Calculated properties

## MnCdTe2 (space group P-3m1), (11-20) surface, 4.2 Å thick film
DFT-PBE results
net magnetization: 1.25 μB/atom

## NiFe2Ru (space group P4/mmm), (110) surface, 8.4 Å thick film
DFT-PBE results
net magnetization: 1.35 μB/atom

## AlCuCoV (space group P4mm), (110) surface, 7.8 Å thick film
DFT-PBE results
net magnetization: 0.01 μB/atom

## Fe2AlCo3 (space group P-3m1)
WC results
net magnetization: 1.63 μB/atom

## CuNiIr (space group P3m1)
WC results
net magnetization: 0.22 μB/atom

## NiCoSi2 (space group Pmm2), (110) surface, 6.5 Å thick film
DFT (LDA) results
net magnetization: 0.00 μB/atom

## SbVSe4 (space group P2/m), 2D slab, 1-layer
optB86b-vdW results
net magnetization: 0.13 μB/atom

## CdCuAl4O8 (space group F-43m)
DFT (LDA) results
net magnetization: 0.07 μB/atom

## NiAs-type CrSb (space group P6_3/mmc), (10-10) surface, 10.4 Å thick film
DFT-PBEsol results
net magnetization: 1.49 μB/atom

## FeB (space group Cmcm), (001) surface, 10.3 Å thick film
DFT-PBEsol results
net magnetization: 0.73 μB/atom

## AlMn (space group P4/mmm), (110) surface, 7.7 Å thick film
DFT (LDA) results
net magnetization: 1.34 μB/atom

## CdCl2-type NiI2, 2D slab, 1-layer
DFT-PBEsol results
remark: not the ground state
net magnetization: 0.67 μB/atom

## NbMnAs2 (space group P-3m1), (10-10) surface, 12.4 Å thick film
DFT-PBEsol results
net magnetization: 0.83 μB/atom

## L10 FeNi (space group P4/mmm)
DFT (LDA) results
net magnetization: 1.54 μB/atom
measured: Fe0.5Ni0.5 (alloy, Fm-3m): saturation moment per atom = 1.69 μB (experimental value quoted from Swartzendruber et al.)

## Fe3Ge (space group P63/mmc)
DFT (LDA) results
net magnetization: 0.97 μB/atom
measured: saturation moment per atom = 1.43 μB (Ni3Sn type)

## Cu2Co, slab model of the (0001) surface, t_film ≈ 13 Å, surface ∥ parent {111}_cubic, outermost Cu → Au
DFT-PBE results
net magnetization: 0.57 μB/atom

## MnFe6 (space group C2/m), (100) surface, 8.7 Å film
BLYP results
net magnetization: 2.17 μB/atom

## CoFe2Mn2 (space group C2/m), (110) surface, 11.1 Å thick film
WC results
net magnetization: 1.81 μB/atom

## AlCuCo (space group F-43m)
DFT-PBEsol results
net magnetization: 0.20 μB/atom

## SnMn3 (space group P6_3/mmc), (0001) surface, 8.5 Å thick film
RPBE results
net magnetization: 1.70 μB/atom

## FeSbO4 (space group I4_1md), (110) surface, 7.1 Å thick film
DFT-PBE results
net magnetization: 0.39 μB/atom

## α-Sr2CrO4 (space group I4/mmm), (001) surface, 19.1 Å film
DFT-PBE results
net magnetization: 0.29 μB/atom

## Fe3Si (space group Pm-3m), (111) surface, 4.1 Å thick film
DFT-PBE results
net magnetization: 1.68 μB/atom

## Fe3AlCo4 (space group Im-3m)
DFT (LDA) results
net magnetization: 1.64 μB/atom

## RhCo2 (space group Immm), (010) surface, 7.2 Å film
DFT-PBE results
net magnetization: 1.54 μB/atom

## FeNi3 (space group Pmmn), (100) surface, 6.0 Å thick film
DFT-PBEsol results
net magnetization: 1.19 μB/atom

## MnZrSr2O6 (space group P4/mmm)
DFT-PBEsol results
net magnetization: 0.30 μB/atom

## FeB-type MnB (space group Pnma), (001) surface, 4.1 Å thick film
DFT-PBEsol results
remark: doubtful
net magnetization: 0.50 μB/atom

## InScFeS4 (space group Imma)
DFT-PBE results
net magnetization: 0.57 μB/atom

## Ni6Pd3CoFeMn (space group Pm)
DFT-r2SCAN results
net magnetization: 1.20 μB/atom

## Mn2LaGe2 (space group I4/mmm), (101) surface, 7.5 Å thick film
DFT-PBEsol results
net magnetization: 0.95 μB/atom

## RhK2F6 (space group P-3m1), (10-10) surface, 4.9 Å thick film
DFT-PBEsol results
net magnetization: 0.11 μB/atom